Compound & Symmetry & Case & Method & Remark & Result & lab value \\
\hline
cubic ReNiP & F4̄3m & - & DFT (PBEsol) & - & crystallographic density D_x 11.27 g/cm3; average nearest-neighbour interatomic distance 2.363 Å; lattice constant a 5.458 Å; average distance from the P site to its 4 nearest neighbors 2.363 Å & - \\
zinc-blende GaP & - & - & r2SCAN meta-GGA & - & G_Hill 56.02 GPa; aggregate Young's modulus Y (VRH) 139.3 GPa; elastic stiffness constant C11 143.0 GPa; elastic stiffness constant C12 64.12 GPa; elastic stiffness constant C44 70.85 GPa & shear modulus = 55.3 GPa (isotropic average of measured elastic constants), Young's modulus = 142 GPa, C11 = 141.2 GPa (cubic ZnS structure), C12 = 62 GPa, C44 = 70.5 GPa (cubic, single crystal) \\
trigonal TiTaAlC & P3̄m1 & P-3m1 order with 17% unlike pairs & r2SCAN meta-GGA & - & E_f -0.7 eV per atom & - \\
AgInPt3O8 & R3m & - & DFT (PBEsol) & - & E_f -0.7 eV per atom & - \\
trigonal NiAg₂In & P3m1 & - & RPBE & - & Debye temperature (elastic) 205.2 K & - \\
monoclinic Al₂TaNbO₈ & Cm & - & DFT (PBE) & - & lattice constant a 12.26 Å; unit-cell parameter b 3.801 Å; unit-cell edge length c 6.523 Å; crystallographic density D_x 5.228 g/cm3; average nearest-neighbour interatomic distance 1.877 Å; β (conventional cell) 107.7 ° & - \\
tetragonal Ge₂ZrTiO₆ & I4mm & - & r2SCAN meta-GGA & - & mean atomic volume 13 Å3/atom & - \\
2H-WSSe & P63mc & - & PBE+D3(BJ) & - & mean atomic volume 19 Å3/atom & - \\
In2Ga2AlSb5 & Imm2 & - & PBEsol+D3(BJ) & - & calculated band-gap energy 0.0 eV & - \\
MnFe2Ni3 & P2/m & -1.5% biaxial strain in the (001) plane & MEAM (force field) & - & mean atomic volume 11 Å3/atom & - \\
rock-salt CdTe & - & - & DFT (PBE) & - & elastic stiffness constant C44 15.43 GPa; Hill-averaged Poisson ratio 0.318; polycrystalline longitudinal sound velocity 3.242 km s⁻¹; transverse wave speed c_T in a polycrystalline solid 1.674 km s⁻¹; Debye temperature (elastic) 182.1 K & CdTe (F-43m): Debye temperature = 160 K (calorimetric, limit T to 0 K); CdTe (zincblende, F-43m): Poisson's ratio = 0.41, longitudinal speed of sound = 3.4 km/s (300 K), transverse speed of sound = 1.7 km/s (300 K) \\
alpha-TiO & C2/m & -1% biaxial strain in the (001) plane & DFT (PBEsol) & doubtful & density of states N(E) averaged over approximately E_F ± 0.2 eV 0.378 states/eV per atom & - \\